HSE06 hybrid DFT run on wolframite InNbO4 finished: calculated band gap = 4.8 eV
r²SCANh run on La4Sc3InO12 in P-1, keeping the La4InGa3O12 lattice finished: calculated band gap = 5.7 eV
DFT (PBEsol) run on BiNiO3 in R3c, +2% uniaxial deformation along [0001] finished: calculated band gap = 0.0 eV [measured: unstrained BiNiO3 (triclinic distorted perovskite, P-1): band gap 1.1 eV (powder, soft X-ray emission and absorption)]
HSE06 hybrid DFT run on HfZrTaS6, ultrathin sheet, biaxial in-plane strain ε = +1.2% finished: calculated band gap = 0.0 eV
GW (G0W0 from r²SCAN) run on C4H16Cl6N2Pt in Immm, -1.6% uniaxial deformation along [100] finished: calculated band gap = 5.0 eV
GW (G0W0 from r²SCAN) run on WMoS3Se, ultrathin sheet, in-plane uniaxial ε = +2%, ⊥ shortest lattice translation, other dimensions kept constant finished: calculated band gap = 2.5 eV
BLYP run on OsP4 in C2221 finished: calculated band gap = 0.7 eV [measured: OsP4 (r, CdP4 type, P21/c): band gap 0.4 eV (powder, 300 to 500 K, thermal gap, twice the resistivity activation energy, resistivity vs temperature)]
HSE06+D3(BJ) run on Al2GaPAs2 in Imm2, shear strain of +4.5% between the [100] and [001] directions finished: calculated band gap = 1.9 eV
DFT-LDA run on Pt2SeO in P4/mmm finished: calculated band gap = 0.0 eV
DD-r²SCANH run on CaV2O6 in C2/m, -1.5% uniaxial strain along [010] finished: calculated band gap = 5.5 eV
HSE06 hybrid DFT run on Cs2CrClBr5 in I4mm finished: calculated band gap = 0.0 eV
DFT (PBEsol) run on CsCl-type CoSi in Pm-3m, ε = +1% along [111], all other strain components zero finished: calculated band gap = 0.0 eV
HSE06 hybrid DFT run on U2BiN2 in I4/mmm, +1.6% (001) biaxial strain finished: calculated band gap = 0.0 eV
PBEsol0 run on Sr3GeO in Pnma, -2.4% uniaxial deformation along [010] (remark: doubtful: the k-mesh, or the interpolation on it, may be too coarse) finished: calculated band gap = 1.3 eV
r2SCAN meta-GGA run on NbMoCr2N2 in P4mm, -1% (001) biaxial strain finished: calculated band gap = 0.0 eV
HISS run on ScRhSnAl4 in P4/mmm finished: calculated band gap = 0.0 eV
revM06 run on Al2GaSe3 in C2/m, on the lattice of Al2GaS3 finished: calculated band gap = 3.4 eV
PBEsol0 run on Si2N2O in Cmc21, shear strain of +2.4% between the [100] and [010] directions finished: calculated band gap = 7.2 eV
vdW-DF-cx run on beta-HgS finished: calculated band gap = 0.0 eV [measured: HgS (F-43m): optical gap 0.54 eV (film, absorption edge from transmission and reflection)]
DFT (PBEsol) run on Rb2CdPb in Cmcm, keeping the Cs2CdPb lattice finished: calculated band gap = 0.0 eV
GW (G0W0 from PBEsol) run on Ga2SeS in R3m finished: calculated band gap = 2.2 eV
PBEsol+DMFT run on MgCu2ZnO4 in Pmm2, keeping the MgSn2ZnO4 lattice finished: calculated band gap = 2.3 eV
HSE06 hybrid DFT run on Mo2Co5Rh in Amm2 finished: calculated band gap = 0.0 eV
HSEsol run on Ag4Ge in P4/nbm finished: calculated band gap = 0.0 eV [measured: Ag4Ge (phase not stated): band gap 0 eV (a metal, no gap)]